DFT results

| Crystal | Space group | Case | experimental value | Method | Remark | Calculated direct band gap [eV] |
|---|---|---|---|---|---|---|
| rocksalt BaO | No. 225 | (001) in-plane biaxial strain of +1%, no out-of-plane cell relaxation | unstrained BaO (NaCl type, Fm-3m): smallest direct gap 3.98 eV (single crystal, 2 K, direct gap at X point) | PBEsol | - | 1.892 |
| indium aluminum nitride InAl₂N₃ | No. 119 | ε_biax = +0.5% in the (001) plane | - | PBEsol | - | 1.700 |
| Sn₂HfGeN₄ | No. 8 | [010] axis strained uniaxially by +1% | - | RS-DDH | - | 2.311 |
| lithium oxide LiO | No. 136 | (001) in-plane biaxial strain of -3%, no out-of-plane cell relaxation | unstrained LiO (P63/mmc): optical gap 3.0 eV (powder, 295 K, UV/Vis diffuse reflectance) | LDA | - | 3.605 |
| SrCoO₆Br | No. 149 | [0001] axis strained uniaxially by -1% | - | HSE06 | - | 3.136 |
| InAl₃P₃As | No. 25 | - | - | HSE06 | - | 2.285 |
| alpha-GeTe | No. 160 | - | - | HSE06 | - | 1.083 |
| W2Mo2SSe7 | P3m1 | - | - | HISS | - | 1.021 |
| zinc gallium tin arsenide ZnGa₂SnAs₄ | No. 121 | - | - | r2SCAN50 | - | 3.085 |
| SbSO | I4/mmm | +1% uniaxial strain along [110] | - | HSE06 | doubtful | 1.238 |
| Pb₂Zn₂S₃Se | No. 156 | - | - | ωB97X | - | 6.103 |
| ZnSnAsSb | I212121 | - | - | HSE12s | - | 0.324 |
| tantalum oxide Ta₂O₅ | No. 12 | ε_biax = +1% in the (100) plane | unstrained Ta2O5 (Amm2): band gap 4.0 eV (powder, diffuse reflectance) | HISS+SOC | - | 5.639 |
| Ra4AsP3H4 | R3m | - | - | rMS-RPBEl | - | 1.337 |
| magnesium copper sulfide MgCu₂S₂ | No. 166 | - | - | HSE12s | - | 2.197 |
| marcasite FeS2 | Pnnm | +1.5% biaxial strain in the (001) plane | - | HSE06 | - | 3.003 |